Simulation summary

ScYSb2 (R-3m, no. 166) by r2SCAN+rVV10 → volume 27.4 Å³ per atom
sulfur trioxide (P212121, no. 19) by r2SCAN meta-GGA → volume 14.0 Å³ per atom [observed: SO3 (Pna21): volume 14.49 Å³/atom (diffraction)]
WTiN2 (P-6m2, no. 187) by r2SCAN meta-GGA → volume 9.9 Å³ per atom
In10MgSe8S8 (R-3m, no. 166) by r2SCAN+rVV10 → volume 24.5 Å³ per atom
Cd2PbBr6 (R-3m, no. 166) by r2SCAN+rVV10 → volume 30.6 Å³ per atom
AgHf12C8S8 (R-3m, no. 166) by r2SCAN meta-GGA → volume 16.4 Å³ per atom
Nb7InNa26O32 (P1, no. 1) by r2SCAN meta-GGA → volume 12.2 Å³ per atom
Al4CuBiAg2O12 (P-1, no. 2) by r2SCAN meta-GGA → volume 9.8 Å³ per atom